First-principles data

compound	symmetry	case	functional	theoretical E_g [eV]	experiment
(100) ordered Mg₀.₄Cd₀.₆Te surface	C2	5.1-Å-thick slab	HSE03	2.1	Mg0.4Cd0.6Te (alloy, F-43m): band gap 2.35 eV (film, 5 K)
gallium	-	(010)-oriented film, approximately 12 Å thick, with Al on the outermost Ga sites	hybrid DFT (HSE06)	0.0	-
(100) Ga₂InAuLa surface	Imm2	8.7-Å-thick slab	N12	0.0	-
Ti6ZnAs2	P-62m	(10-10) surface, 11.9 Å film	hybrid DFT (HSE06)	0.0	-
(100) TaSmNaKO₅ surface	P4/nmm	5.7-Å-thick slab	hybrid DFT (HSE06)	4.1	-
WMo	P4/nmm	(100) surface, 11.1 Å film	hybrid DFT (HSE06)	0.0	-
(100) SnCuPt₄ surface	C2/m	4.4-Å-thick slab	hybrid DFT (HSE06)	0.0	-
(110) Al₃CoRhIr surface	P4mm	4.2-Å-thick slab	DFT-PBEsol	0.0	-
BaRh2Zn	R3m	(11-20) surface, 10.9 Å film	hybrid DFT (HSE06)	0.0	-
ScFrSe₂	P6₃/mmc	-	N12-SX	2.3	-
GeSeTe	I2₁2₁2₁	-	revTPSS	0.4	-
(001) SnIn₂Br₂I₂ surface	C2/m	15.0-Å-thick slab	hybrid DFT (HSE06)	2.0	-